Cs1 I4 In2 Tl1 (space group P2/m), +1% [010] uniaxial strain, lateral dimensions fixed by r2SCAN meta-GGA (remark: without LO-TO splitting) → highest zone-center phonon frequency 77 cm-1
Hg2 Mg1 S1 Se2 (space group P3m1) by r2SCAN meta-GGA (remark: without LO-TO splitting) → highest zone-center phonon frequency 353 cm-1
Bi2 Sn1 Zn1 (space group I-42d), uniaxial strain ∥ [001]: -1.5% by DFT (PBEsol) (remark: without LO-TO splitting) → highest zone-center phonon frequency 170 cm-1
ordered Sc0.5Al0.5N (space group P4/mmm) by PET-MAD-S 1.6 (machine-learned potential) (remark: without LO-TO splitting) → highest zone-center phonon frequency 651 cm-1
B2 Fe3 Pt1 (space group Fmm2), with the lattice vectors of Fe3NiB2 by DFT (PBEsol) (remark: without LO-TO splitting) → highest zone-center phonon frequency 645 cm-1
Ag1 Br1 O2 Sr2 (space group R-3m) by DFT (PBEsol) (remark: without LO-TO splitting) → highest zone-center phonon frequency 545 cm-1
In1 Pd4 Sn1 Zn2 (space group P4/mmm) by PET-OMAD-S (machine-learned potential) (remark: without LO-TO splitting) → highest zone-center phonon frequency 192 cm-1
TiZr2N (space group Immm) by HSE06 hybrid DFT (remark: without LO-TO splitting) → highest zone-center phonon frequency 634 cm-1
fergusonite LaNbO4 (space group C2/c), +0.8% uniaxial strain along [001] by r2SCAN meta-GGA (remark: without LO-TO splitting) → highest zone-center phonon frequency 804 cm-1; vs measured: unstrained LaNbO4 (monoclinic fergusonite, C2/c): highest zone-centre phonon = 803.4 cm⁻¹ (powder, 300 K, Raman spectroscopy)
MgS2O6 (space group R3) by SevenNet-0+D3(BJ) (machine-learned potential) (remark: without LO-TO splitting) → highest zone-center phonon frequency 1161 cm-1
CoB2 (space group Pmmn) by HSE06 hybrid DFT (remark: without LO-TO splitting) → highest zone-center phonon frequency 783 cm-1
As3 Ga3 In2 P2 (space group Imm2) by HSE06 hybrid DFT (remark: without LO-TO splitting) → highest zone-center phonon frequency 354 cm-1